crystal  space group  case  theory  remark  result  measured
Sm₂(O₂)(SeO₃)₂·2H₂O  P2₁/c  -  hybrid DFT (HSE06)  4f levels left out  calculated least direct gap 4.84 eV; calculated band gap with spin-orbit coupling 4.75 eV  -
(110) Zr₂FeNiSb₂ surface  I-42d  -  r2SCAN+rVV10  -  semilocal ionisation energy 4.15 eV; semilocal electron affinity 3.45 eV  -
LiTcP  P4/nmm  -  DFT (r2SCAN)  -  bulk modulus 90 GPa  -
GaAlN₂  Pmc2₁  -  hybrid DFT (HSE06)  -  magnetic moment 0.00 μB/atom  -
RbCaAu₂As₂  P6₃/mmc  -  DFT (r2SCAN)  -  calculated band gap 0.00 eV  -
Sr₃CdSn₁₂O₁₆  P3  -  hybrid DFT (HSE06)  -  volume 18.9 Å³/atom  -
layered perovskite Na₂La₂Ti₃O₁₀  -  -  DFT (r2SCAN)  -  bulk modulus 135 GPa  -
RbLuO₂  R-3m  -  an optimally tuned hybrid (PBE-based)  -  tuned share of exact exchange at short range 27.2 %; spread of the Wannier function that it's tuned on 1.30 Å²  -
AgInTe₂  P-4m2  -  r2SCAN+rVV10  -  bulk modulus 45 GPa  AgInTe2 (I-42d): bulk modulus 34.01 GPa (powder)
RbSrB₃O₆  C222₁  -  DFT (r2SCAN)  -  volume 16.5 Å³/atom  -
AlB3O6  P21/c  (001) surface  band alignment in G0W0 (on r2SCAN's bands)  -  ionisation energy by G0W0 at the most stable face 11.29 eV; electron affinity by G0W0 at the most stable face 2.38 eV  -
TaWCN  Pmm2  (100) surface  DFT (r2SCAN)  -  surface energy 3.85 J/m2  -
TaNiGe  Pnma  -  DFT (r2SCAN)  -  density 12.37 g/cm³; energy above competing phases -77 meV/atom; cohesive energy 5.95 eV/atom; states at Fermi level 0.45 per eV per atom  -
CaAgSF  R-3m  -  r2SCAN+rVV10  -  calculated band gap 1.80 eV  -
SbO(AsO₄)  P2₁2₁2₁  -  r2SCAN+D4  -  calculated band gap 2.91 eV  -
Ag₁₃Te  P3  -  r2SCAN+rVV10  -  magnetic moment 0.00 μB/atom  -
Heusler Co₂FeGe  -  -  DFT (r2SCAN)  -  density 8.83 g/cm³; energy above competing phases -23 meV/atom; cohesive energy 4.69 eV/atom; states at Fermi level 0.15 per eV per atom  -
(112) CoNiSi₄ surface  P4/mmm  spin polarisation off  DFT (r2SCAN)  -  work function 5.04 eV  -
CaHf15O31  P1  -  hybrid DFT (HSE06)  -  calculated band gap 5.32 eV  -
Sn3GeO8  P21/c  (102) surface  DFT (r2SCAN)  -  surface energy 1.39 J/m2  -
Na₁₂(CN₂)₅  C2/m  -  r2SCAN+rVV10  -  magnetic moment 0.00 μB/atom  -
Zr₄W₃Re₅  Amm2  -  DFT (r2SCAN)  -  formation energy -0.31 eV/atom  -
TaMnGa4Al2  P4/nmm  -  DFT (r2SCAN)  -  density 7.13 g/cm³; energy above competing phases 164 meV/atom; cohesive energy 3.80 eV/atom; states at Fermi level 0.30 per eV per atom  -
CaO  P63/mmc  (10-10) surface  DFT (r2SCAN)  -  ionization potential 2.30 eV  -